DFT-r2SCAN run on NaBa3TaO6 (R-3c) finished: density = 6.47 g/cm³, energy above competing phases = -69 meV/atom, cohesive energy = 5.91 eV/atom
Our DFT code (LDA) run on ZrN/HfO2 (1.8 nm)/SiO2 (0.7 nm) gate stack with 1 Zr in the cap plane, 3 N in the oxygen plane, 2 Hf and 2 Sc in the contact plane and 2 C in the second plane finished: threshold voltage = -0.181 V, effective work function = 4.02 eV, work of separation = 7.67 J/m²
Our DFT code (PBEsol) run on BN: monolayer hexagonal BN with 2 B removed, structure 29ea4f finished: energy from the start = 2.16 eV
DFT-PBEsol run on Rh2InGe (Pmmn) finished: theoretical band gap = 0.00 eV
VASP (PBEsol) run on Si co-doped with B (10^19.8 cm⁻³) and Sb (10^18.4 cm⁻³) and grown at 850 °C finished: log10 of the holes per cm³ = 19.78, log10 of the compensating charge per cm³ = 18.01, log10 of the solubility per cm³ = 19.60, supersaturation = 0.0577 eV
r2SCAN+rVV10 run on Ti2CO2 (P-3m1) finished: net magnetic moment = 0.00 μB/atom
DFT-r2SCAN run on Mg3NiSi2 (Pmn21) finished: net magnetic moment = 0.00 μB/atom
learned potential, on a structure that it relaxed and DFT didn't run on PdBi(11-22) slab (P6_3/mmc) finished: adsorption energy of H by a learned potential, which relaxed the structure = 0.12 eV, adsorption energy of O by a learned potential, which relaxed the structure = 1.59 eV, adsorption energy of H less that of O by a learned potential, which relaxed the structure = -1.47 eV
vdW-DF-cx run on Rb2Sn2O3 (R-3m), (0001) surface finished: surface energy = 0.33 J/m2
r2SCAN+rVV10 run on rock salt AgI finished: net magnetic moment = 0.00 μB/atom
DFT-PBEsol run on Sc3Si5 on silicon with a substrate doping of 3 × 10²⁰ cm⁻³ finished: Fermi level's depth in the slab's own bands = 0.020 eV
DFT-r2SCAN run on CaYCuI6 (P312) finished: electronic permittivity by r2SCAN = 4.40
Our DFT code (PBEsol) run on Si: the Si(001) surface with 3 N and 2 H added, structure 9e93d3 finished: energy from the start = -2.60 eV
DFT-r2SCAN run on Zn2NF (Pna2_1) finished: formation energy = -0.99 eV/atom
DFT-HSE06 run on PbCd2TiO6 (R3) finished: theoretical band gap = 2.45 eV
DFT-r2SCAN run on Er2NiSb2 (P-4m2) finished: formation energy = -1.11 eV/atom
r2SCAN, averaged at 300 K run on K2CdBr2F2 (I4/mmm) finished: mean hole mass = 3.63 mₑ
r2SCAN+rVV10 run on MgGaCl3 (R-3) finished: formation energy = -1.61 eV/atom
r2SCAN+rVV10 run on CdGaI3 (P-31m) finished: net magnetic moment = 0.00 μB/atom
HSE06+D3 run on tetragonal BiOI (P4/nmm) finished: theoretical band gap = 2.43 eV; vs measured: band gap = 1.79 eV (matlockite (PbFCl) type)
Our DFT code (r2SCAN) run on WSe2, doped with 10^20.32 cm⁻³ Nb, grown at 1100 °C with anion share 0.85 finished: log10 of the holes per cm³ = 20.32, acceptor level = 0.0823 eV, log10 of the solubility per cm³ = 20.96, supersaturation = -0.406 eV
DFT-HSE06 run on xenotime-type DyAsO4 (remark: 4f levels left out) finished: theoretical band gap = 6.08 eV
DFT-HSE06 run on K2Ac2Bi2O (I4/mmm) finished: theoretical band gap = 0.24 eV
DFT-r2SCAN run on LaRhSi (P2_13) finished: volume = 21.8 Å³/atom
VASP (PBEsol with hybrid band edges) run on Ge, doped with 10^20 cm⁻³ Ga, grown at 900 °C with 10^0 bar of hydrogen, annealed at 725 °C finished: log10 of the holes per cm³ = 20.00, log10 of the solubility per cm³ = 20.67
Our DFT code (r2SCAN) run on SnS with a SnSe content of 10% and lithium doping of 10^18.55 cm⁻³, for a growth temperature of 400 °C and an anion share of 1 finished: log10 of the holes per cm³ = 19.79
r2SCAN+rVV10 run on CdCl2 (P-3m1) finished: volume = 24.7 Å³/atom; vs measured: CdCl2 (R-3m): volume = 24.94 Å³/atom (diffraction)
DFT-r2SCAN run on Th2Cu2In (P4/mbm) finished: volume = 22.7 Å³/atom
ΔSCF r2SCAN with Berry-phase dipoles run on NV⁻ centre (cap: 3 × Ge) in (−2, −2, +1.5)%-strained 3C-SiC finished: Stark dipole along z = 0.978 D
VASP (PBEsol with hybrid band edges) run on zinc-doped GaAs with a dopant concentration of 10^16.4 cm⁻³, annealed at 400 °C after growth at 600 °C, an anion share of 0.38 and a hydrogen partial pressure of 10^−1 bar (remark: in holes, at the solubility limit) finished: log10 of the doping limit per cm³ = 19.23
DFT-r2SCAN run on MgNiGe (Pnma) finished: theoretical band gap = 0.00 eV
r2SCAN-D4 run on LaY[Co(CN)6]2 finished: stiffness under even strain = 23.3 GPa, binding of H2 = 8.62 kJ/mol, largest sphere that fits = 4.03 Å